Simulation summary

## Na2 O8 P2 Zr1 (P-3)
r2SCAN results
E_form: -2.76 eV/atom

## Ag1 Br3 Na2 (P-3m1)
PBEsol, harmonic results
lowest zone-centre optic phonon wavenumber calculated with PBEsol (negative when imaginary): 28 1/cm
highest Γ-point phonon frequency without LO-TO splitting (PBEsol): 204 1/cm
PBEsol frequency of the softest cell-doubling mode (negative values denote imaginary modes): 14 1/cm
largest imaginary phonon frequency from PBEsol (shown as negative, 0 if none): 0 1/cm
upper edge of the PBEsol phonon spectrum: 207 1/cm
average phonon frequency (PBEsol): 99 1/cm

## Se1 Sn1 (P-3m1)
vdW-DF-cx results
V/N: 28.8 A^3/atom
experimental value: Se1 Sn1 (Fm-3m): volume 27.27 Å³/atom (diffraction)

## BaPd5As3 (Cmcm)
r2SCAN results
net magnetic moment μ: 0.00 μ_B/atom

## Mn2 Na3 O5 (P-1)
r²SCAN+U results
largest atom-resolved magnetic moment: 3.29 Bohr magnetons
saturation magnetization: 0.00 T
energy of the lowest non-ferromagnetic order relative to the ferromagnetic state: -14 meV per magnetic atom

## C2 N2 Se3 (Pnma)
r²SCAN+D4 results
theoretical smallest direct gap: 2.23 eV

## B2 HfCo
r2SCAN results
density: 12.39 g/cm³
atomization energy per atom: 5.96 eV/atom
total density of states (TDOS) at E_F: 0.38 per eV per atom

## Ge2 Ni2 Y1 (I4/mmm)
r²SCAN+rVV10 results
E_form: -0.73 eV/atom